When C23H11F5O2S2 (P-1) is calculated with DD-r2SCANH, the computed minimum direct band gap is 2.998 eV.
When SnGa4S7 (Pc) is calculated with HSE06 hybrid DFT, the computed minimum direct band gap is 3.485 eV. As measured, SnGa4S7 (Pc) has a band gap of 3.1 eV.
When C6H10Cl4N4Pd (P-1) is calculated with RS-DDH, the computed minimum direct band gap is 5.064 eV.
We ran HSE06 hybrid DFT on Mn2GeSe4 (I-42m) (-1.6% uniaxial strain along [001]) and found that its computed minimum direct band gap is 2.421 eV and its largest local magnetic moment (spin contribution) is 4.339 μ_B.
We ran r2SCAN+D3(BJ) on InSeCl₇ (P1, no. 1) and found that its computed minimum direct band gap is 3.191 eV.
We ran mBJ on Na2H4BO4Cl (P4/nmm) and found that its computed minimum direct band gap is 8.158 eV.
We ran GLLB-SC on AgF₂H (R-3m, no. 166) and found that its computed minimum direct band gap is 4.513 eV.
When MgAg₂SiSSe₃ (Cm, no. 8) is calculated with HSE06 hybrid DFT, the computed minimum direct band gap is 2.012 eV.
When Sr₄CaO₅ (I4/m, no. 87) is calculated with DFT-LDA, the computed minimum direct band gap is 3.352 eV.
We ran HSE06 hybrid DFT on Sn3GeTe4 (P2/c) (+1.5% uniaxial strain along [001]) and found that its computed minimum direct band gap is 0.417 eV and its optical transition energy (median) is 1.799 eV.
We ran HSE06 hybrid DFT on Al2ZnSnN4 (Pm) (on the lattice of Sc2ZnSnN4) and found that its computed minimum direct band gap is 1.678 eV and its hole effective mass (harmonic mean over directions) is 0.619 m_e.
We ran DD-r2SCANH on Li₂TlAsS₄ (I-42m, no. 121) (+1.5% equibiaxial strain in (100), other strain components zero) and found that its computed minimum direct band gap is 3.051 eV and its optical transition energy (median) is 7.206 eV.
When wurtzite gallium arsenide (P6₃mc, no. 186) ((11-20) biaxial strain, ε = +1.5%) is calculated with TASK, the computed minimum direct band gap is 1.177 eV. Experiment gives unstrained GaAs (F-43m) a band gap of 1.42 eV (300 K, bulk).
When α-zinc pyrovanadate is calculated with AK13, the computed minimum direct band gap is 2.731 eV.
We ran HSE06+D3 on C6H16B2Cl4N2 (P-1) (+3% biaxial strain in the (001) plane) and found that its computed minimum direct band gap is 7.485 eV.
We ran HSE06 hybrid DFT on hexagonal chromium disilicide (+2% strain applied along the [11-20] axis) and found that its computed minimum direct band gap is 1.589 eV, its E_strained − E_unstrained is 5.649 meV/atom and its uniaxial stress (+ tensile, − compressive) is 7.964 GPa. Measurements on unstrained CrSi2 (P6222) find a smallest direct gap of 0.67 eV (optical absorption).
When ScB₃N₄ (Cm, no. 8) is calculated with revPBE0, the computed minimum direct band gap is 3.201 eV.
We ran TPSSh on CuNCO (P2₁/m, no. 11) ((001) biaxial strain, ε = -1.5%) and found that its computed minimum direct band gap is 3.888 eV.
When RbHg₂InTe₄ (I222, no. 23) is calculated with GW (G0W0 from PBEsol), the computed minimum direct band gap is 2.190 eV.
We ran DD-r2SCANH on C13H11Br2N2Sb (Cm) and found that its computed minimum direct band gap is 4.260 eV.
When C₂H₄N₂O₂ (P2₁/c, no. 14) (under 6 GPa) is calculated with HSE06+D3, the computed minimum direct band gap is 4.676 eV and the hole effective mass (harmonic mean over directions) is 2.187 m_e.
We ran HSE06+D3(BJ) on SnF2O3S2 (P3121) and found that its computed minimum direct band gap is 1.312 eV.
When PbGe4O9 (C2) (+3.6% uniaxial strain along [100], other dimensions held) is calculated with GW (G0W0 from r2SCAN), the computed minimum direct band gap is 5.417 eV.
We ran AM05 on Ta2NbSbO10 (Pm) and found that its computed minimum direct band gap is 2.280 eV.